## Mg4ZnSe5 [R3m], holes
HSE06+SOC results
Seebeck coefficient at 300 K (doping 1e+18 per cm³): 456 μV/K
Seebeck coefficient at 300 K (doping 1e+19 per cm³): 260 μV/K
Seebeck coefficient at 300 K (doping 1e+20 per cm³): 102 μV/K
Seebeck coefficient at 300 K (doping 1e+21 per cm³): 39 μV/K

## WMoSe2S2 [P3m1], at 300 K
r2SCAN+rVV10 results
cubic forces at classical thermal displacements percent of harmonic: 12
four phonon percent of heat carrying phonons scattering: 3
tunnelling percent of conductivity: 0.00

## orthorhombic Ba2GeS4 [Pnma]
r2SCAN+rVV10 results
vibrational free energy (50 K): 31 meV/atom
vibrational free energy (100 K): 26 meV/atom
vibrational free energy (200 K): 3 meV/atom
vibrational free energy (298 K): -30 meV/atom
vibrational free energy (600 K): -174 meV/atom
vibrational free energy (1000 K): -424 meV/atom

## LaRh3B2 [P6/mmm]
DFT (r2SCAN) results
electron phonon coupling lambda: 0.83
three lowest branches share of lambda: 47 %
superconducting temperature: 6.1 K
superconducting temperature anisotropic: 7.4 K
superconducting temperature by McMillan's formula: 6.9 K
superconducting temperature by Allen and Dynes formula: 7.3 K
experiment: electron–phonon coupling constant = 0.43 (hexagonal kagome-layered structure, by McMillan's formula, heat capacity with McMillan formula), superconducting temperature = 2.82 K (CaCu5 type)

## monoclinic Ca2BiF [P21/c], F 1s photoelectron line, reference: LiF, in space group 225
DFT (r2SCAN) results
binding energy shift: 4.45 eV
initial state part of the shift: 6.26 eV
screening part of the shift: -1.81 eV

## tetragonal AgBiMo4O14 [I4]
DFT (r2SCAN) results
strongest infrared line: 787 cm-1
strongest infrared line's intensity: 6788 km/mol
total infrared intensity: 19367 km/mol
highest polar longitudinal frequency: 988 cm-1

## tetragonal AgZn2AlS4 [I-42m], hole-type charge carriers
r2SCAN+SOC results
Seebeck coefficient at 300 K (doping 1e+18 per cm³): 669 μV/K
Seebeck coefficient at 300 K (doping 1e+19 per cm³): 473 μV/K
Seebeck coefficient at 300 K (doping 1e+20 per cm³): 292 μV/K
Seebeck coefficient at 300 K (doping 1e+21 per cm³): 146 μV/K

## orthorhombic BaCo(SeO3)2 [Pnma]
r2SCAN+U and HSE06 results
highest polar longitudinal frequency: 828 cm-1